Calculated properties

Formula & Symmetry & System & Method & Remark & Result & measured \\
\hline
magnesium tin nitride & I4$_{1}$/amd, #141 & - & PBEsol & doubtful & CBM effective mass 0.18 m_e & - \\
MgHgSe$_{2}$ & P$\bar{4}$m2, #115 & (001)-plane biaxial strain: +3.6%, cell clamped out of plane & r²SCAN & - & softest optical mode frequency at q = 0 (negative if unstable) 43.11 1/cm & - \\
MgZnO$_{2}$ & P4/mmm, #123 & at a pressure of 15 GPa & HSE06 & - & calculated electronic band gap 3.81 eV & MgZnO2 (alloy, P63mc): band gap 4.5 eV (film) \\
Ba2BiTaO6 & R-3 & +2% biaxial strain in the (10-10) plane, other dimensions held & r²SCAN & without LO-TO splitting & highest phonon wavenumber at q = 0 (without LO–TO splitting) 740 1/cm & - \\
BeCd2ZnTe4 & R3m & - & SG4 & doubtful: it includes the strain energy of another functional's geometry & E$_{f}$ -0.27 eV/atom & - \\
Al4N2PAs & Cm & - & PET-OMat-S (machine-learned potential) & - & maximum phonon frequency at Γ (simulation cell) 636.9 1/cm & - \\
Ni$_{2}$AuSn$_{2}$ & P3m1, #156 & - & LDA & - & softest optical mode frequency at q = 0 (negative if unstable) 65.00 1/cm & - \\
radium telluride & Fm$\bar{3}$m, #225 & - & PBEsol & - & V/N 45.6 Å3/atom & - \\